PtNi2Ir5 (space group Pm, monoclinic), pressurized to 6 GPa / PBEsol / volume per atom: 13.2 Å³/atom
AlScCO (space group P6_3mc, hexagonal) / PBE / volume per atom: 11.8 Å³/atom; vs measured: AlScCO (R-3m): volume 11.55 Å³/atom (293 K, diffraction)
PbSiP2 (space group R3m), at 4 GPa / rVV10 / volume per atom: 24.1 Å³/atom
ordered Ga0.125Al0.875N (space group Pmm2, orthorhombic), +0.5% uniaxial deformation along [001] / PET-MAD-S 1.6 (machine-learned potential) / volume per atom: 10.6 Å³/atom
Pt3Cu2 (space group P-3m1, trigonal) / PBEsol / volume per atom: 14.7 Å³/atom
ordered Sc0.5Ga0.25Al0.25N (space group Imm2, orthorhombic) / MACE-MPA-0+D3(BJ) (machine-learned potential) / volume per atom: 10.2 Å³/atom
alpha-BeO, (10-10)-plane biaxial strain: +2.4% / Tersoff (force field) / volume per atom: 7.7 Å³/atom; vs measured: unstrained BeO (P63mc): volume 6.90 Å³/atom (diffraction)
HgSnSeTe (space group Pmm2, orthorhombic), -3% uniaxial deformation along [001] / PBEsol / volume per atom: 27.0 Å³/atom
ordered HTa0.5Nb0.5Se3 (space group Fm-3m, cubic), pressurized to 4 GPa / WC / volume per atom: 23.6 Å³/atom
ordered Ba0.5Sr0.5Ti0.5Zr0.5O3 (space group F-43m, cubic) / PBEsol / volume per atom: 13.2 Å³/atom
Ta3VO10 (space group Pm), at 3 GPa / PBEsol+U / volume per atom: 12.9 Å³/atom
Al6Co2Rh (space group P4/mmm, tetragonal), pressurized to 4 GPa / LDA / volume per atom: 14.5 Å³/atom
WTi4C5 (space group R-3m), +2.4% uniaxial strain along [0001] / GFN1-xTB (tight binding) / volume per atom: 9.6 Å³/atom
cubic pyrochlore Nb2Ca2O7, (110)-plane biaxial strain: -1% / PBEsol / volume per atom: 12.6 Å³/atom; vs measured: unstrained Nb2Ca2O7 (Fd-3m): volume 12.56 Å³/atom (diffraction)
AlBAs2 (space group R3m, rhombohedral) / r2SCAN / volume per atom: 18.3 Å³/atom
TiSi2O6 (space group C222, orthorhombic) / PBE / volume per atom: 15.9 Å³/atom
Sn2CuAg5 (space group Pmm2, orthorhombic) / MACE-MPA-0 (machine-learned potential) / volume per atom: 18.6 Å³/atom
fluorite CaF2, (111)-plane biaxial strain: +0.5% / AM05 / volume per atom: 13.6 Å³/atom; vs measured: unstrained CaF2 (Fm-3m): volume 13.50 Å³/atom (100 K, diffraction)
ordered Hf0.5Zr0.5SiO4 (space group I-4m2, tetragonal), -2.4% uniaxial deformation along [100] / PBEsol / volume per atom: 10.6 Å³/atom
SnIn3Cu2 (space group Amm2, orthorhombic), pressurized to 4.5 GPa / PET-OMat-S (machine-learned potential) / volume per atom: 19.9 Å³/atom
RuPdGe2 (space group Pmn21), +1.5% biaxial strain in the (100) plane / RPBE / volume per atom: 16.2 Å³/atom
Ge3Si2C (space group P3m1, trigonal), (0001)-plane biaxial strain: -1.5% / GFN1-xTB (tight binding) / volume per atom: 19.5 Å³/atom
wolframite WNiO4, ferromagnetic / PBE / volume per atom: 10.9 Å³/atom; vs measured: WNiO4 (P2/c): volume 10.65 Å³/atom (diffraction)
Cd4SeTe3 (space group R3m), +3% biaxial strain in the (10-10) plane / optB88-vdW / volume per atom: 36.1 Å³/atom